We ran r2SCAN+SOC on a neutral Ba vacancy in BaCuSn in P-6m2 (24-atom cell) and found that its density of states N(E) averaged over approximately EF ± 0.4 eV is 0.729 states/eV per atom.

When Ag₂Si₄Bi₅As in P1 is calculated with PET-OMAD-S (machine-learned potential), the transverse elastic wave velocity in the polycrystal is 1.076 km/s and the Debye temperature ΘD from the average sound velocity is 118.2 K.

When Ga substituting for Ru in modified-fluorite RuO₂ (1/8 substitution) is calculated with r2SCAN, the lattice parameter along the a axis is 4.836 Å, the mean dopant–neighbour distance over the 6 closest atoms is 2.009 Å and the volume change per atom is -0.121 %.

We ran r2SCAN on the neutral Ni vacancy in Bi₂MnNiO₆ in P2₁/c (40-atom supercell, elemental reference states) and found that its energy of formation is 2.92 eV.

When a neutral Ba vacancy in Ba2ZrTiO6 in P4mm (30-atom cell) is calculated with PBEsol (remark: doubtful: it relaxed to a cell whose proportions differ from the given one's by over 8%), the net spin magnetization integrated over the cell is 1.468 Bohr magnetons and the largest atomic spin magnetic moment is 0.118 Bohr magnetons.

When a (101̄0)-oriented surface of Mg₂YPd₄Al in R3̄m (3.9 Å thick layer) is calculated with HSE06 (remark: doubtful), the density of states N(E) averaged over approximately EF ± 0.2 eV is 0.348 states/eV per atom.

We ran r2SCAN on H substituting for O in Ni₂SiO₄ spinel (3.12% H substitution) and found that its net spin magnetization integrated over the cell is 31 Bohr magnetons and its largest atomic spin magnetic moment is 1.687 Bohr magnetons.

When Cs substituting for Ba in Ba₂HfTaO₆ in Fm3̄m (1/8 substitution) is calculated with PET-OMAD-S (machine-learned potential), the ΔE_sub is 1.05 eV.

We ran HSE06 on a (001) film of MgScNi (about 8 Å thick (on the ordered crystal's own axes), with Cd for the outermost Mg) and found that its density of states N(E) averaged over approximately EF ± 0.2 eV is 0.649 states/eV per atom.

When the (110) surface of VMn2Co in Fm-3m (8.0 Å film) is calculated with PBEsol (remark: doubtful), the calculated energy band gap is 0.00 eV.

We ran r2SCAN+D3(BJ)-ATM on Au₂Cu₃InSn₆ in Cm and found that its density of states N(E) averaged over approximately EF ± 0.4 eV is 0.333 states/eV per atom.

When a (101)-oriented surface of HfTa₅Mo₄ in P4/mmm (12.6 Å thick layer) is calculated with PBEsol, the E_vac − EF is 3.87 eV.

When a neutral O interstitial in LaAu2Ge2 in P4/nmm (40-atom cell) is calculated with HSE06, the density of states N(E) averaged over approximately EF ± 0.4 eV is 0.277 states/eV per atom.

We ran rVV10 on WTe₂ in P6̄m2 and found that its average volume per atom is 27.4 Å³/atom.

When PtAl₄Si in P4/mmm is calculated with r2SCAN, the lattice parameter along the a axis is 4.243 Å and the lattice parameter c is 5.793 Å.

When Mg₃ZrAu₂ in Pmc2₁ is calculated with HSE06, the density of states N(E) averaged over approximately EF ± 0.4 eV is 0.419 states/eV per atom.

We ran r2SCAN on YbPdPb in P6̄2m (remark: doubtful) and found that its E_form is -0.75 eV atom⁻¹.

When the neutral Nb vacancy in Sr₃Nb₄O₁₂ in Im3̄ (38-atom supercell, elemental reference states) is calculated with r2SCAN+SOC (remark: doubtful: it includes the strain energy of another functional's geometry), the energy of formation is 7.36 eV.

When P substituting for In in AgInTe₂ in I4̄2d (1/8 substitution) is calculated with PBEsol, the ΔE_sub is 2.14 eV.

When a neutral Hf vacancy in Hf2GeAs3 in P-4m2 (24-atom cell) is calculated with r2SCAN, the avg. 1NN radial relaxation around the defect (+ outward, − inward) is -0.009 Å and the largest displacement magnitude among host-lattice atoms is 0.172 Å.

We ran LDA on Cd₅SeTe₄ in I4̄m2 and found that its calculated smallest direct gap is 0.347 eV. In experiments on Cd5SeTe4 (alloy, F-43m), the band gap is 1.43 eV (photoluminescence).

When Pd substituting for Y in AlB2-type YB₂ (1/18 substitution) is calculated with PBEsol, the lattice parameter along the a axis is 3.249 Å, the lattice parameter c is 3.818 Å, the mean dopant–neighbour distance over the 12 closest atoms is 2.689 Å and the volume change per atom is -1.672 %.

When Mo₂C in Pbcn is calculated with BEEF-vdW, the density of states N(E) averaged over approximately EF ± 0.4 eV is 0.599 states/eV per atom.

When delafossite CuAlO2 in R-3m is calculated with DD-r2SCANH, the calculated widest gap in the density of states around EF is 3.962 eV and the calculated energy of the lowest unoccupied state relative to the highest occupied state is 3.962 eV.